Compound & Space group & Case & experiment & Method & Remark & Result \\
\hline
Sc8C4Sb2AsP & Imm2 & - & - & OFR2 & doubtful: it includes the strain energy of another functional's geometry & ΔH$_{mix}$ relative to Sc$_{4}$C$_{2}$SbAs (P$\bar{6}$m2) and Sc$_{4}$C$_{2}$SbP (P$\bar{6}$m2) 2.216 meV atom⁻¹ \\
C4 N3 O1 Ti8 & R$\bar{3}$m, rhombohedral & Cl on the C site (site 1 of 2), substitution level 1/8 & - & HSE06 & - & substitution energy 3.73 eV \\
Cd3 Te4 Zn1 & Pmc2$_{1}$, orthorhombic & neutral interstitial Cu, 32-site supercell, all Δμ = 0 relative to the elemental phases & - & HSE06 & doubtful: it includes the strain energy of another functional's geometry & defect formation energy 2.06 eV \\
Bi1 Ni2 Sc4 Zr1 & Fmmm, orthorhombic & Sb on the Bi site, substitution level 1/4 & - & r2SCAN & - & DOS within ~0.4 eV of E$_{F}$ 0.945 states/eV per atom \\
Sr6Rh2Ag & P-31m & - & - & PBEsol & - & DOS within ~0.4 eV of E$_{F}$ 0.571 states/eV per atom \\
Pt1 Te1 & P6$_{3}$/mmc, hexagonal & - & - & PBEsol & - & DOS within ~0.4 eV of E$_{F}$ 0.545 states/eV per atom \\
As1 Cu2 Sb1 Sr1 & P4/nmm, tetragonal & - & - & HSE06 & - & DOS within ~0.4 eV of E$_{F}$ 0.287 states/eV per atom \\
InGa2P3 & Pm & Se substituting for P (site 6 of 6), 1 in 12 & - & r²SCAN+D4+SOC & doubtful & substitution energy 0.61 eV \\
Ti6Ni7Al16 & Fm-3m & - & - & HSE12 & - & DOS within ~0.4 eV of E$_{F}$ 0.240 states/eV per atom \\
Lu1 O12 Sb5 Te1 & P1, triclinic & - & - & SOGGA11 & doubtful: it includes the strain energy of another functional's geometry & ΔH$_{f}$ -1.07 eV atom⁻¹ \\
Ag3 Au8 Ga2 (110) surface & Cmmm, orthorhombic & 20.9-Å-thick slab & - & BEEF-vdW & - & workfunction 4.83 eV \\
stannite-type Cu$_{2}$CdGeTe$_{4}$ & - & - & - & HSE12s & - & computed energy gap between occupied and unoccupied states 0.742 eV \\
LaScAl4 & C2/m & - & - & LDA & - & DOS within ~0.4 eV of E$_{F}$ 0.617 states/eV per atom \\
Ag1 Ga1 S3 Zn1 & Cm, monoclinic & - & - & SevenNet-0 (machine-learned potential) & - & Hill-averaged shear modulus G$_{H}$ 21.32 GPa; modulus of elasticity (Hill average) 57.22 GPa; isotropic Poisson ratio (VRH) 0.342; longitudinal acoustic velocity (polycrystalline average) 4.512 km/s; polycrystalline shear wave velocity 2.212 km/s; Debye temperature from elastic wave velocities 265.8 K \\
tolbachite (CuCl$_{2}$) & - & two-dimensional structure, layer count 2 & - & r²SCAN+D3(BJ) & - & ionisation energy 7.09 eV \\
Ag1 Cu1 P1 S4 & I$\bar{4}$, tetragonal & neutral Ag monovacancy, 35-site supercell, all Δμ = 0 relative to the elemental phases & - & r2SCAN & - & defect formation energy 1.18 eV \\
Ba4CaAl5Sn & P-6m2 & Pb substituting for Sn, 1 in 4 & - & HSE06 & - & substitution energy 0.10 eV \\
Cd3 Hg1 S2 Se1 Te1 & Amm2, orthorhombic & - & - & PET-OMat-S (machine-learned potential) & - & average volume per atom 29.7 A^3/atom \\
Se1 Te3 W2 & - & Cl on the Te site (site 1 of 3) in a sheet, substitution level 1/18 & - & MACE-MPA-0 (machine-learned potential) & - & substitution energy -0.13 eV \\
Ca1 P4 & P2$_{1}$/c, monoclinic & neutral P monovacancy (3-fold site), simulation box of 30 atoms & - & PBEsol & doubtful: the moment doesn't fit the electron count, so bands are partly filled on this k-mesh & total magnetization of the cell 0.555 Bohr magnetons; largest on-site spin moment 0.116 Bohr magnetons \\
Pt2Pd2Sn & C2/m & (110) surface, 10.2 Å film & - & HSE06 & - & computed energy gap 0.00 eV \\
LaIr2GaGe & P4/nmm & (100) surface, 12.6 Å film & - & MS-PBEl & - & workfunction 3.67 eV \\
Co6 Nb1 Ti1 & P$\bar{6}$m2, hexagonal & neutral Nb on the Co site (site 1 of 2), simulation box of 24 atoms & - & HSE06 & - & DOS within ~0.4 eV of E$_{F}$ 0.509 states/eV per atom \\
BaMgLaRuO6 & I-4 & Sr substituting for Ba, 1 in 4 & - & GW (G0W0 from r²SCAN) & not the ground state & computed largest gap near E$_{F}$ 2.082 eV; computed energy gap between occupied and unoccupied states 2.082 eV \\
Se2 Si1 & P2$_{1}$/c, monoclinic & - & Se2 Si1 (Ibam): formation enthalpy -180 kJ/mol (298 K, thermochemical tables) & MACE-MPA-0+D3(BJ) (machine-learned potential) & - & ΔH$_{f}$ -0.43 eV atom⁻¹ \\
Sb6 Se4 Te5 & C2/m, monoclinic & two-dimensional structure, 1L nanosheet & - & rVV10 & - & computed energy gap 0.35 eV \\
tetradymite-type Sb$_{2}$SeTe$_{2}$ & - & - & band gap 0.34 eV (296 K, optical transmission) & TASK & - & computed largest gap near E$_{F}$ 0.509 eV; computed energy gap between occupied and unoccupied states 0.509 eV \\
SrGaAlSe4 & P4/nbm & (100) surface, 11.5 Å film & - & HSE06 & - & surface energy per unit area 0.21 J m⁻² \\
Sr4NbSb3O14 & Cm & - & - & SevenNet-l3i5 (machine-learned potential) & - & Hill-averaged shear modulus G$_{H}$ 56.14 GPa; modulus of elasticity (Hill average) 145.5 GPa; highest Γ-point phonon frequency of the simulation cell 803.0 cm⁻¹; isotropic Poisson ratio (VRH) 0.296; longitudinal acoustic velocity (polycrystalline average) 6.014 km/s; polycrystalline shear wave velocity 3.238 km/s \\
In1 Ni2 O6 Ta1 & R3, rhombohedral & - & - & HSE06 & - & lattice parameter a 5.202 angstrom; cell parameter along the c axis 14.15 angstrom \\
Co2 Nb1 V1 (110) surface & P4/mmm, tetragonal & 5.9-Å-thick slab & - & PBEsol & - & workfunction 4.33 eV \\
Zr5Te4 & I4/m & Ru substituting for Zr (12-fold site), 1 in 15 & - & r2SCAN & - & lattice parameter a 10.86 angstrom; cell parameter along the c axis 3.847 angstrom; mean dopant-site bond length (CN = 12) 3.102 angstrom; relative change in volume per atom -0.916 % \\